{"compound": "Pb2SbVO6", "space_group": "Pmm2, #25", "system": "+1% [010] uniaxial strain, lateral dimensions fixed", "method": "GGA-PBEsol", "calculated band-gap energy [eV]": 0.00}
{"compound": "paraelectric lithium tantalate", "system": "-0.75% [1-100] uniaxial strain", "method": "GGA-PBEsol", "calculated band-gap energy [eV]": 3.29, "lab value": "unstrained LiTaO3 (R3c): band gap = 4.8 eV (powder, UV-vis diffuse reflectance)"}
{"compound": "Pb2HfSnO6", "space_group": "Pmm2, #25", "system": "at the lattice parameters of Pb2TiSnO6", "method": "GGA-PBE", "calculated band-gap energy [eV]": 2.41}
{"compound": "Pt3Zn5", "space_group": "Pmm2", "system": "+0.75% biaxial strain in the (001) plane", "method": "optB88-vdW", "calculated band-gap energy [eV]": 0.00}
{"compound": "silver carbonate (Ag2CO3)", "space_group": "P2_1/m, #11", "system": "-1.6% [010] uniaxial strain", "method": "r2SCAN meta-GGA", "calculated band-gap energy [eV]": 0.84, "lab value": "unstrained Ag2CO3 (monoclinic, P21/m): band gap = 2.5 eV"}
{"compound": "GaAlS3", "space_group": "R-3", "method": "GGA-PBE", "calculated band-gap energy [eV]": 1.38}
{"compound": "InGa2AlO6", "space_group": "Cm, #8", "method": "PBE0@PBE", "calculated band-gap energy [eV]": 4.54}
{"compound": "CdZnIn4O8", "space_group": "F-43m, #216", "system": "at 20 GPa", "method": "GGA-PBEsol", "calculated band-gap energy [eV]": 1.54}
{"compound": "Cs2BaPbI6", "space_group": "P4/mmm, #123", "method": "HSE06@PBE", "calculated band-gap energy [eV]": 2.56}
{"compound": "TaNbAsP", "space_group": "Pmm2, #25", "system": "+1.6% [010] uniaxial strain, lateral dimensions fixed", "method": "r2SCAN meta-GGA", "calculated band-gap energy [eV]": 0.00}
{"compound": "ordered Sn0.25Si0.75", "space_group": "P-3m1, #164", "system": "-1% equibiaxial strain in (10-10)", "method": "GGA-PBE", "calculated band-gap energy [eV]": 0.00}
{"compound": "WMoS2Se2", "space_group": "P-6m2, #187", "system": "+0.5% equibiaxial strain in (0001)", "method": "HSE06@PBE", "calculated band-gap energy [eV]": 1.06, "lab value": "WMoS2Se2 (alloy, P63/mmc): optical gap = 1.74 eV (nanostructure, UV-Vis absorbance)"}
{"compound": "VReIr6", "space_group": "P-6m2, #187", "system": "-0.75% equibiaxial strain in (10-10)", "method": "GGA-PBE", "calculated band-gap energy [eV]": 0.00}
{"compound": "silicon carbide (SiC)", "space_group": "P3m1, #156", "method": "HSE06@PBE", "calculated band-gap energy [eV]": 2.66, "lab value": "SiC (phase not stated): band gap = 3.23 eV (one of several polytypes)"}
{"compound": "MnCoAl2", "space_group": "P4/mmm, #123", "method": "GGA-PBEsol", "calculated band-gap energy [eV]": 0.00}
{"compound": "Al5GaN6", "space_group": "P31m, #157", "system": "-1.5% [0001] uniaxial strain", "method": "DFT-LDA", "calculated band-gap energy [eV]": 3.79}